formula  symmetry  case  functional  remark  result  observed
Li2Fe3F8  No. 212  -  r2SCAN+U  -  net moment 0.92 μB/atom  -
VNiP  No. 62  (111) face  r²SCAN  -  work function 4.34 eV  -
A15 V3Ge  Pm-3n  -  r²SCAN  -  ratio of the second-greatest to the greatest of the three principal plasma energies 1; share of sunlight that a flat surface absorbs 38 %; transmittance of daylight through a film 10 nm thick 15 %; plasmonic quality −ε1/ε2 at 633 nm 0.00; reflectance at 633 nm 60 %; contrast of the reflectance between polarisations at 633 nm 0 points  -
alpha-quartz-type boron orthophosphate  -  -  r²SCAN  -  energy of formation -2.45 eV/atom  -
Na8Au3  No. 166  -  r2SCAN+rVV10  -  width of the hyperbolic range of photon energy 0.00 eV; chroma C* 14; lightness L* 91; redness a* -6; yellowness b* 12; least plasma energy over polarisations 3.37 eV  -
orthorhombic LaGaO3  Pnma  -  HSE06  -  volume 11.8 Å³/atom  volume = 11.74 Å³/atom (diffraction)
Sc2MoO6  No. 150  gap: own, wavelength: 589, thickness: 500  r²SCAN  -  computed height of the onset of absorption above the band gap 0.13 eV; computed Kane energy of the transition across the least direct gap 0.17 eV; refractive index at 589 nm 2.44; birefringence at 589 nm 0.033  -
LiNiVO4  Imma  -  HSE06  without scattering by spins  lattice thermal conductivity along a at 300 K by the Boltzmann equation in HSE06 8.15 W/(m K); lattice thermal conductivity along b at 300 K by the Boltzmann equation in HSE06 5.02 W/(m K); lattice thermal conductivity along c at 300 K by the Boltzmann equation in HSE06 6.83 W/(m K); mean lattice thermal conductivity with one isotope of each element at 300 K by the Boltzmann equation in HSE06 6.71 W/(m K); lattice thermal conductivity in its best direction at 300 K by the Boltzmann equation in HSE06 8.15 W/(m K)  -